r2SCAN predicts that HfTi2NbN4 (hafnium titanium niobium nitride) in Pmm2, no. 25 (with the lattice vectors of HfZr2NbN4) has a calculated VBM–CBM gap of 0.0 eV.
PBEsol+DMFT gives NbIr5 in Cmmm a calculated VBM–CBM gap of 0.0 eV.
r2SCAN predicts that Sc3Rh3Fe2CoCd3 in Imm2, no. 44 (remark: doubtful: it relaxed to a cell whose proportions differ from the given one's by over 8%) has a calculated VBM–CBM gap of 0.0 eV.
HSE06 gives the Mg-Sn compound MgSn2 in C2/c, no. 15 a calculated VBM–CBM gap of 0.0 eV.
HSE06 predicts that Sn2GeSiO8 in Cmmm, no. 65 has a calculated VBM–CBM gap of 3.4 eV.
HSE06 predicts that ReO3-type tungsten(VI) oxide ((111)-plane biaxial strain: +2.4%) has a calculated VBM–CBM gap of 1.7 eV. In the lab, unstrained WO3 (phase not stated) shows a band gap of 2.7 eV (indirect, approximate).
LDA gives Al6PAs5 in C222, no. 21 ((001)-plane biaxial strain: -0.75%) a calculated VBM–CBM gap of 1.3 eV.
BEEF-vdW predicts that CaPdBi2O6 in R3 has a calculated VBM–CBM gap of 1.0 eV.
HSE06 predicts that In4AsP2Te in Cmmm, no. 65 has a calculated VBM–CBM gap of 0.0 eV.
AM05 predicts that the La-Zn-Al compound LaZnAl in C2/m, no. 12 (with the lattice vectors of LaNiAl) has a calculated VBM–CBM gap of 0.0 eV.
PBEsol gives magnesium orthosilicate in P-3m1, no. 164 (under uniaxial strain of +3.6% in the [11-20] direction) a calculated VBM–CBM gap of 4.6 eV. In experiments on unstrained Mg2SiO4 (forsterite, Pnma), the band gap is 8.7 eV (300 K, normal-incidence specular reflectance).
rVV10 gives In2AlGaO6 (indium aluminum gallium oxide) in Cm, no. 8 a calculated VBM–CBM gap of 1.6 eV.
r2SCAN+D3(BJ) predicts that Bi2Te2S in C2/m has a calculated VBM–CBM gap of 0.6 eV. As measured, Bi2Te2S (R-3m) has a band gap of 0.22 eV (polycrystal, from the Seebeck coefficient against temperature).
PBEsol predicts that the Ta-Zr-Nb compound Ta8ZrNb in P-1, no. 2 has a calculated VBM–CBM gap of 0.0 eV.
r2SCAN predicts that K4H2ClBr in P2/m, no. 10 (at 6 GPa) has a calculated VBM–CBM gap of 4.7 eV.
PBEsol gives LaSc3N4 (lanthanum scandium nitride) in P-43m, no. 215 a calculated VBM–CBM gap of 2.1 eV.